Q: What does DFT-PBEsol give for LiNa$_{2}$SbS$_{4}$ (I$\bar{4}$) (lattice fixed to that of Na$_{2}$LiSbSe$_{4}$)?
A: The direction-averaged hole mass m$_{h}$ (harmonic mean) is 1.423 m₀.

Q: What does HLE16 give for ferroelectric orthorhombic HfO$_{2}$ (uniaxial strain ∥ [001]: -1.5%)?
A: The conduction-band effective mass is 1.60 m₀.

Task: estimate the DFT-PBEsol result for WRuO$_{4}$ (Cmmm).
Answer: formation energy -1.6 eV per atom

Q: What does LAK give for Al$_{2}$Sr$_{3}$O$_{6}$ (I4/mmm) (biaxially strained by +2.4% in the (100) plane)?
A: The conduction-band effective mass is 0.60 m₀.

Q: What does r²SCANh give for La3CuHfSe7 (P63)?
A: The calculated smallest direct gap is 2.804 eV.

Q: What does PBEsol0 give for NiSr$_{2}$H$_{4}$ (I4/mmm)?
A: The calculated smallest direct gap is 1.779 eV.

Q: What does DFT-PBEsol give for Ta$_{3}$NaK$_{2}$O$_{9}$ (P$\bar{3}$m1) (biaxially strained by -2.4% in the (0001) plane)?
A: The energy relative to the unstrained structure is 16.77 meV atom⁻¹ and the direction-averaged in-plane stress σ$_{ip}$ (positive for tension) is -8.706 GPa.

Q: What does MACE-MPA-0 (machine-learned potential) give for H$_{2}$TaNbO$_{6}$ (R3)?
A: The min. optical phonon freq. at Γ (imag. as negative) is -1339 cm⁻¹.

Q: What does DFT (r2SCAN) give for AgPt$_{2}$Ru$_{3}$ (Cm) (remark: doubtful: it includes the strain energy of another functional's geometry)?
A: The formation energy is 0.2 eV per atom.

Q: What does HSE06+D3 give for C$_{2}$H$_{6}$N$_{10}$O$_{2}$ (P$\bar{1}$)?
A: The atomic volume is 9 Å3/atom.
Measurements on it find a volume of 8.77 Å³/atom (298 K, diffraction).

Q: What does OFR2 give for Sc$_{6}$SiTe$_{4}$S (C2/m)?
A: The calculated E$_{gap}$ is 0.0 eV.

Q: What does MN12-SX give for GeSb$_{4}$STe$_{6}$ (P$\bar{3}$m1) (remark: doubtful)?
A: The calculated smallest direct gap is 0.534 eV.